Computed values

Co₇Na₄O₁₆ in P2₁
functional: PBEsol+SOC
largest spin moment on one atom: 2.602 μB
largest orbital moment on one atom, in size: 0.108 μB

Ag₅Cu₃ in P2/m
functional: AM05
density of states within about 0.2 eV of the Fermi level: 0.310 states/eV per atom

Pt2Ga5 in R-3m
functional: DFT-PBEsol
density of states within about 0.2 eV of the Fermi level: 0.340 states/eV per atom

B1 GaN, -1.5% biaxial strain in the (110) plane
functional: hybrid DFT (HSE06)
volume: 9.1 Å³ per atom
measured: unstrained GaN (P63mc): volume = 11.52 Å³/atom (diffraction)

CdCl₄Ti₂ in C2/m
functional: DFT-PBEsol
bulk modulus: 19 GPa

CFe₂SnW in P4/mmm
functional: DFT (r2SCAN)
bulk modulus: 194 GPa

As₂Sb₂Te₃ in Pm, at 1.5 GPa
functional: OFR2
density of states within about 0.4 eV of the Fermi level: 0.183 states/eV per atom

BCdLiN₂ in I-4m2
functional: AM05+U
elastic constant C13: 67.50 GPa
elastic constant C33: 146.7 GPa
elastic constant C44: 10.27 GPa
Poisson's ratio (Hill average): 0.385
longitudinal speed of sound in a polycrystal: 5.445 km/s
transverse speed of sound in a polycrystal: 2.356 km/s

C₃H₉BrSn in P2₁/m
functional: rVV10
volume: 12.0 Å³ per atom

Fe₃In₄Mn in P4/mmm
functional: MACE-MPA-0 (machine-learned potential)
elastic constant C44: 62.08 GPa
Poisson's ratio (Hill average): 0.344
longitudinal speed of sound in a polycrystal: 3.966 km/s
transverse speed of sound in a polycrystal: 1.934 km/s
elastic Debye temperature: 252.5 K

N₄Sc₃Ti₂ in R-3m, on the lattice of Sc3Zr2N4
functional: hybrid DFT (HSE06)
density of states within about 0.2 eV of the Fermi level: 0.305 states/eV per atom

C27H22N2O in P-1
functional: HSE06+D3(BJ)
electron effective mass: 2.53 electron masses

Tl2YBiS4 in P-1
functional: PET-OMAD-S (machine-learned potential)
bulk modulus: 52 GPa

Al₄CoIrNi₂ in Amm2
functional: DFT-PBEsol
density: 8.177 g/cm³
mean distance to the nearest neighbour: 2.484 Å
lattice constant a: 2.880 Å
lattice constant b: 5.692 Å
lattice constant c: 11.80 Å
mean distance from the Ir site to its 14 nearest neighbours: 2.700 Å

AuBiMg in P3m1
functional: hybrid DFT (HSE06)
calculated band gap: 0.00 eV

Al₄N₅Sc in Immm, -2.4% biaxial strain in the (001) plane
functional: DFT-PBEsol
electron effective mass: 0.46 electron masses

PtS₂Se₄Zr₂ in P3m1
functional: MS-PBEl
electron effective mass: 0.58 electron masses

AgCdY₂ in P4/mmm, +3.6% biaxial strain in the (001) plane
functional: DFT-PBEsol
density of states within about 0.2 eV of the Fermi level: 0.948 states/eV per atom
mean Fermi velocity: 3.112 10⁵ m/s
mean in-plane stress, positive in tension: 2.638 GPa

InLa₂MgNi in P4/mmm, +4.5% shear strain between [110] and [001]
functional: DFT (LDA)
calculated band gap: 0.00 eV

Mg3Lu4Al in P4/mmm
functional: WC
density of states within about 0.2 eV of the Fermi level: 0.838 states/eV per atom

BiGeSbTe₄ in Cm
functional: hybrid DFT (HSE06)
calculated band gap: 0.53 eV
measured: BiGeSbTe4 (trigonal, R-3m): band gap = 0.2 eV

NpSn3 in P4/mmm
functional: r2SCAN+SOC
magnetic moment: 0.00 μB per atom

Al₂InN₂P in P3m1
functional: PET-OMAD-S (machine-learned potential)
elastic constant C44: 46.88 GPa
Poisson's ratio (Hill average): 0.323
Vickers hardness (empirical estimate): 7.289 GPa
longitudinal speed of sound in a polycrystal: 6.663 km/s
transverse speed of sound in a polycrystal: 3.407 km/s
elastic Debye temperature: 459.1 K

O₈Sr₃V₂ in C2
functional: DFT (LDA)
remark: doubtful: it includes the strain energy of another functional's geometry
formation energy: -3.41 eV per atom